First-principles data

When thenardite-type cadmium orthosilicate is calculated with revTPSS, the aggregate shear modulus is 41.3 GPa, the E_iso is 111 GPa, the orientation-averaged Poisson's ratio is 0.347, the C11 is 183 GPa, the C12 is 66.2 GPa and the C13 is 128 GPa. When spinel ZnCr2S4 in Fd-3m is calculated with BLYP (remark: in its own antiferromagnetic order), the net magnetization is 0.0 Bohr magnetons per atom. In experiments on it, the saturation moment per atom is 0.8571 μB (single crystal, in a saturating field, 1.5 K, pulsed-field magnetisation). We ran r2SCANh on rhombohedral trinickel disulphide and found that its formation energy from the elements is -0.4 eV atom⁻¹. In experiments on it, the formation enthalpy is -216.3 kJ/mol (heazlewoodite, 298.15 K). When cubic cadmium monosulfide in F4̄3m is calculated with DFT-LDA, the a is 5.758 Å. Experiment gives it a = 5.832 Å (cubic, 300 K). When L21-Ni₂TiAl is calculated with r2SCAN-L, the a is 5.866 Å. As measured, it has a = 5.872 Å (Cu2MnAl type). When PbFCl-type barium chlorofluoride is calculated with r2SCAN meta-GGA, the longitudinal sound speed is 4.05 km s⁻¹, the transverse sound velocity is 2.14 km s⁻¹ and the Debye characteristic temperature is 249 K. We ran optB86b-vdW on Heusler Mn₂VGa in Fm3̄m and found that its formation energy from the elements is -0.2 eV atom⁻¹. We ran PBE+D3 on HT-lithium cobalt dioxide (remark: without LO-TO splitting) and found that its ω_max(Γ) is 585 cm^-1. Measurements on it find a highest zone-centre phonon of 595 cm⁻¹ (rhombohedral layered, Raman spectroscopy).